First-principles data

A 2D sheet of hexagonal molybdenum(IV) telluride in P-6m2, #187 (2-layer-thick film) was studied in HISS+SOC, where its electron affinity equals 3.84 eV. Measurements on MoTe2 (P63/mmc) find an electron affinity of 4.14 eV (film, 5.6 nm, UPS valence edge combined with the Tauc gap).

The (010) surface of Ga3AlBAs5 in Cm (5.8 Å film) was studied in r2SCAN, where its electron affinity equals 4.96 eV.

The (010) surface of Ba2SiO4 in P21/m (14.2 Å film) was studied in r2SCAN, where its electron affinity equals 1.29 eV.

The (11-20) facet of rhombohedral calcium zirconium oxide in R3c, #161 (8.4 Å thick layer) was studied in MS1, where its electron affinity equals 1.84 eV.